| Crystal | Symmetry | Case | Functional | Remark | Result | measured |
|---|---|---|---|---|---|---|
| MnTaO$_{4}$ | P-1 | - | r²SCAN+U | - | E$_{f}$ -2.71 eV/atom | - |
| Fe$_{3}$GaSn$_{2}$ | P6/mmm | - | DFT-r2SCAN | - | largest atom-resolved magnetic moment 2.47 μ_B; saturation magnetization 0.00 T; magnitude of the spin polarization at the Fermi level 0.00 %; lowest energy among non-FM spin configurations, referenced to FM -15 meV per magnetic atom | - |
| rhombohedral Y4AuTe3 | R-3m | - | r²SCAN+rVV10 | - | E$_{f}$ -1.39 eV/atom | - |
| AgIn$_{3}$P$_{2}$Te$_{2}$ | P-4m2 | - | DFT-HSE06 | - | calculated smallest direct gap 0.73 eV | - |
| Sm$_{3}$Au$_{3}$Bi$_{4}$ | I-43d | (321) slab | DFT-r2SCAN | may be polar | surface formation energy 0.87 J m-2 | - |
| Ag2HgGeSe4 | I-42m | - | r²SCAN+rVV10 | - | E$_{f}$ -0.22 eV/atom | - |
| SrBiO$_{2}$I | Cmcm | - | AMSET without the carriers' screening of phonons (r²SCAN's bands fitted to HSE06's, with spin-orbit coupling) | - | POP share of the total electron scattering rate at 900 K (pure crystal) 98 %; best-to-worst-axis S²σ ratio at 900 K from AMSET, at the electron concentration that maximizes the best-axis S²σ 10.9; AMSET power factor at 900 K and optimal electron doping along the most favourable axis 8.8 μW/(cm K²); electron conductivity σ$_{n}$ at 900 K (10¹⁹ electrons/cm³, AMSET) 4 S/cm; electron mobility at n = 10¹⁹ cm⁻³ and 900 K (AMSET) 3 cm²/Vs | - |
| ZnSnAsP | I2$_{1}$2$_{1}$2$_{1}$ | - | DFT-r2SCAN | - | crystallographic density D$_{x}$ 5.04 g cm⁻³; formation energy with respect to competing phases 5 meV/atom; cohesion energy 3.00 eV/atom | - |
| Sc$_{3}$Se$_{4}$ | Cmmm | - | DFT-r2SCAN | - | crystallographic density D$_{x}$ 4.69 g cm⁻³; formation energy with respect to competing phases -9 meV/atom; cohesion energy 5.13 eV/atom; density of states at the Fermi level 0.29 per eV per atom | - |
| Nb$_{3}$As | Pm-3n | - | DFT-r2SCAN | - | calculated E$_{g}$ 0.00 eV | Nb3As (Ti3P type, P42/n): band gap 0 eV (a metal, no gap) |
| CuNbTe$_{2}$ | P6$_{3}$mc | element: Te | r²SCAN, with a core hole | - | average Te 3d5/2 binding energy (core-hole method) 573.62 eV; range of Te 3d5/2 core-level binding energies across sites 0.35 eV | - |
| Mg3Hg2Se5 | C2 | - | r²SCAN+rVV10 | - | B$_{0}$ 51 GPa | - |
| Rh2Au | P-3m1 | - | Eliashberg theory (on r²SCAN's linear response, with PBEsol's spin-orbit correction) | - | electron–phonon coupling constant times mean square phonon energy (r2SCAN, including any spin–orbit correction) 125 meV²; Allen-Dynes logarithmic average frequency ω$_{ln}$ (r2SCAN, any SOC correction included) 16.7 meV | - |
| KNaSO4 | P3m1 | (11-20) surface | r²SCAN+rVV10 | - | IP 6.42 eV | - |
| Hf$_{3}$O | R-3c | - | DFT-PBEsol | - | E$_{f}$ -1.41 eV/atom | - |
| Ti$_{2}$VMo$_{2}$ | R-3m | - | DFT-r2SCAN | - | crystallographic density D$_{x}$ 7.30 g cm⁻³; formation energy with respect to competing phases 41 meV/atom; cohesion energy 5.13 eV/atom; density of states at the Fermi level 1.10 per eV per atom | - |
| chalcopyrite copper gallium diselenide | - | - | DFT-HSE06 | - | calculated E$_{g}$ 1.35 eV | band gap 1.7 eV (chalcopyrite) |
| BaLaGaO$_{4}$ | Cmc2$_{1}$ | - | MPB, on r²SCAN with the gap of HSE06 | - | minimum center-to-center spacing of two waveguides at a wavelength of 450 nm 774 nm | - |
| sulvanite-type copper tantalum selenide | - | - | DD-r²SCANH with spin-orbit coupling | - | calculated E$_{g}$ 2.60 eV | optical gap 2.35 eV (at an unstated temperature, by optical absorption) |
| Sr$_{2}$La$_{2}$O$_{5}$ | Cmcm | - | DFT-HSE06 | - | calculated E$_{g}$ 4.48 eV | - |
| TiSnO4 | Cmmm | - | r²SCAN with independent particles and HSE06's gap | - | V-number 23.2; polarization-dependent absorption edge shift 0.46 eV; independent-particle electronic dielectric constant 4.67; theoretical maximum solar cell efficiency for a film 500 nm thick 0.1 %; linear absorption coefficient at a wavelength of 589 nm 0.00 per μm | - |
| Tl$_{3}$GeTe$_{3}$ | P-1 | - | DFT-HSE06 | - | n-type Fermi surface complexity factor N$_{v}$*K* from HSE06 1.3; HSE06 conduction-band effective mass in the light-mass direction 0.25 m_0; HSE06 conduction-band effective mass in the heavy-mass direction 0.77 m_0; minimum vertical separation between the two lowest conduction bands near the CBM (HSE06) 0.14 eV; assured electron complexity factor (HSE06) 1; assured conduction-band density of states effective mass at the HSE06 level 0.36 m_0 | - |
| calcium magnesium oxide (CaMgO$_{2}$) | P-4m2 | - | DFT-HSE06 | - | net magnetization 0.00 Bohr magnetons per atom | - |
| MgSc$_{2}$O$_{4}$ | Fd-3m | - | DFT-HSE06 | - | calculated smallest direct gap 5.75 eV; crystallographic density D$_{x}$ 3.54 g cm⁻³; formation energy with respect to competing phases 38 meV/atom | - |
| TiV$_{3}$O$_{9}$ | C2/m | - | derived from displacements and Berry phases for the dielectric response (r²SCAN+U) | - | lowest polar phonon frequency 115 cm⁻¹ | - |
| ZrTi$_{2}$N | Cmmm | - | DFT-r2SCAN | - | transport spin polarization (negative if minority spins dominate) 0.00 %; minimum plasma energy ħω_p over all directions 2.71 eV; ω$_{p}$ (maximum over directions) 4.14 eV; ρλ 18.3 10⁻¹⁶ Ω m²; ρλ figure of merit along the optimum axis 13.8 10⁻¹⁶ Ω m²; resistivity scaling figure of merit ρ$_{0}$ × λ (worst axis) 28.4 10⁻¹⁶ Ω m² | - |
| yttrium(III) telluride (Y$_{2}$Te$_{3}$) | Fddd | (010) slab | DFT-r2SCAN | - | IP 5.25 eV | - |
| BiRuO4 | P21/c | - | DFT-HSE06 | - | calculated smallest direct gap 1.45 eV | - |
| Cu$_{2}$CdGeTe$_{2}$S$_{2}$ | C2 | - | DFT-HSE06 | - | calculated E$_{g}$ 1.09 eV | - |
| ThCoC2 | Amm2 | - | DFT-r2SCAN | - | G 98 GPa; Young's modulus (Y) 252 GPa | - |
| Ca$_{2}$PdZn$_{2}$ | Immm | (001) slab | DFT-r2SCAN | - | E$_{vac}$ − E$_{F}$ 2.19 eV | - |
| Ba2LaMn3O7 | Pmmm | - | DFT-r2SCAN | - | G 70 GPa; Young's modulus (Y) 176 GPa | - |